Computed values

Q: What does PBEsol give for full-Heusler VCo$_{2}$Ga?
A: The C$_{12}$ is 186.8 GPa, the C$_{44}$ is 137.7 GPa, the maximum local spin moment is 0.914 μ_B, the Poisson's ratio (Voigt–Reuss–Hill average) is 0.313, the longitudinal sound velocity v$_{l}$ (polycrystalline) is 6.379 km/s and the transverse acoustic velocity v$_{T}$ in polycrystalline form is 3.327 km/s.

Q: What does r2SCAN+D3(BJ) give for C6F8O4 [P-1] (at 1.5 GPa)?
A: The lowest ω$_{opt}$(Γ) (< 0 if imaginary) is 63.51 cm^-1.

Task: estimate the AM05 result for Y$_{2}$Ni$_{4}$In$_{3}$ [P$\bar{3}$m1] (in the unit cell of Y$_{2}$Pd$_{4}$In$_{3}$).
Answer: DOS within ~0.2 eV of E$_{F}$ 0.746 states/eV per atom

Q: What does HSE06+D3 give for C10H16N2O2 [P-1] (at 1 GPa)?
A: The lattice parameter a is 5.389 Å, the cell length b is 6.635 Å, the lattice parameter c is 7.000 Å, the ρ$_{calc}$ is 1.426 g/cc and the mean nearest-neighbor separation is 1.087 Å.
When C10H16N2O2 (P-1) is measured, a = 5.706, b = 6.76, c = 7.077 Å (single crystal, 150 K, single-crystal X-ray diffraction, on the paper's own axes).